First-principles data

According to PBE, the (11-20) surface of Ge2SiC (space group R3m) (8.8 Å film) has a density of states within about 0.2 eV of the Fermi level of 0.303 states/eV per atom.

According to LDA, the orthorhombic Pt₂GeSi (010) surface (space group Pmc2₁) (18.3-Å-thick slab) has a density of states within about 0.2 eV of the Fermi level of 0.407 states/eV per atom.

Experiment gives FeB (Pnma) an ordered moment of 1.1 μB (for Fe, 4 K, magnetisation). At the PBEsol level, beta-FeB (space group Pnma) shows a density of states within about 0.2 eV of the Fermi level of 0.785 states/eV per atom, a spin polarisation near the Fermi level of -76.30 % and a largest spin moment on one atom of 1.177 μB.

At the WC level, the L11 NiCu (101̄0) surface (space group R3̄m) (5.8-Å-thick slab) shows a density of states within about 0.2 eV of the Fermi level of 1.114 states/eV per atom, a spin polarisation near the Fermi level of -61.06 % and a largest spin moment on one atom of 0.621 μB.

According to PBE, the (001) surface of ScAu2 (space group I4/mmm) (4.4 Å film) has a density of states within about 0.2 eV of the Fermi level of 0.778 states/eV per atom.

At the PBE level, the (11-20) surface of TiNbN2 (space group P-6m2) (5.9 Å film) shows a density of states within about 0.2 eV of the Fermi level of 0.509 states/eV per atom, a spin polarisation near the Fermi level of 26.80 % and a largest spin moment on one atom of 0.273 μB.

At the r2SCAN level, the hexagonal TiCrP (101̄0) surface (space group P6̄2m) (16.6-Å-thick slab) (remark: doubtful) shows a density of states within about 0.2 eV of the Fermi level of 0.627 states/eV per atom.

At the PBEsol level, the cubic BeAlB (110) surface (space group F4̄3m) (7.0-Å-thick slab) shows a density of states within about 0.2 eV of the Fermi level of 0.074 states/eV per atom.

According to LDA, the tetragonal Ti₂Ag (110) surface (space group I4/mmm) (8.1-Å-thick slab) has a density of states within about 0.2 eV of the Fermi level of 1.448 states/eV per atom.

At the LDA level, a film, in (001) orientation, of Cu₃Al₂ (~10 Å thick ({103} of the parent tetragonal lattice)) shows a density of states within about 0.2 eV of the Fermi level of 0.317 states/eV per atom.

According to PBEsol, the epsilon-Ag₃Sn (100) surface (space group Pmmn) (4.8-Å-thick slab) has a density of states within about 0.2 eV of the Fermi level of 0.467 states/eV per atom.

According to PBEsol, orthorhombic SnGe (space group Pmma) has a density of states within about 0.2 eV of the Fermi level of 0.093 states/eV per atom.

According to r2SCAN, TaNbSe3 (space group P21/m) has a density of states within about 0.2 eV of the Fermi level of 0.390 states/eV per atom.

According to PBEsol, rhombohedral CoFe (space group R3̄m) (remark: doubtful) has a density of states within about 0.2 eV of the Fermi level of 1.101 states/eV per atom and a spin polarisation near the Fermi level of -57.50 %.

At the PBE level, the hexagonal LaPtIn (101̄0) surface (space group P6̄2m) (20.2-Å-thick slab) shows a density of states within about 0.2 eV of the Fermi level of 0.763 states/eV per atom.

At the PBEsol level, the (110) surface plane of monoclinic niobium diantimonide (NbSb₂) (space group C2/m) (6.7-Å-thick slab) shows a density of states within about 0.2 eV of the Fermi level of 0.561 states/eV per atom.

At the r2SCAN level, the FeB-type titanium monosilicide (100) surface (space group Pnma) (13.1-Å-thick slab) shows a density of states within about 0.2 eV of the Fermi level of 0.465 states/eV per atom.

At the LDA level, the rhombohedral NiPt (112̄0) surface (space group R3̄m) (9.3-Å-thick slab) shows a density of states within about 0.2 eV of the Fermi level of 1.732 states/eV per atom, a spin polarisation near the Fermi level of -49.77 % and a largest spin moment on one atom of 0.807 μB.

According to revPBE, the δ-tungsten mononitride (112̄0) surface (8.6-Å-thick slab) has a density of states within about 0.2 eV of the Fermi level of 0.526 states/eV per atom.

According to PBE, a film, in (001) orientation, of CoPt (film thickness ca. 9 Å, Miller–Bravais indices {10-10} in the hexagonal parent, Fe substitution at the outermost Pt positions) has a density of states within about 0.2 eV of the Fermi level of 0.948 states/eV per atom, a spin polarisation near the Fermi level of -62.89 % and a largest spin moment on one atom of 2.915 μB.

According to revPBE, the (001) surface plane of cubic gold diantimonide (AuSb₂) (space group Pa3̄) (13.6-Å-thick slab) has a density of states within about 0.2 eV of the Fermi level of 0.395 states/eV per atom.

At the PBE level, the α-molybdenum disilicide (001) surface (15.7-Å-thick slab) (remark: doubtful) shows a density of states within about 0.2 eV of the Fermi level of 0.264 states/eV per atom.

According to LDA, the tetragonal AlIn (101) surface (space group P4/mmm) (12.9-Å-thick slab) has a density of states within about 0.2 eV of the Fermi level of 0.472 states/eV per atom.

According to optB86b-vdW, the tetragonal SrCu₂Sb₂ (110) surface (space group P4/nmm) (6.8-Å-thick slab) (remark: doubtful) has a density of states within about 0.2 eV of the Fermi level of 0.433 states/eV per atom.